DFT results

Task: estimate the PBE0@PBE result for SnTeO$_4$ in Cmmm, orthorhombic.
Answer: theoretical electronic band gap 2.09 eV

Q: What does PET-OMat-S (machine-learned potential) give for B1 TaC?
A: The volume is 11.2 Å^3/atom.
In experiments on TaC (Fm-3m), the volume is 11.04 Å³/atom (diffraction).

Task: estimate the rev-vdW-DF2 result for WMo3SeTe7 in P3m1 (-1.5% biaxial strain in the (0001) plane) (remark: doubtful).
Answer: directionally averaged hole effective mass (harmonic mean) 1.021 m_0

Q: What does PBE0 give for In$_3$Al$_3$Sb$_3$PAs$_2$ in Cm, monoclinic (under an applied pressure of 1.5 GPa)?
A: The theoretical electronic band gap is 1.46 eV.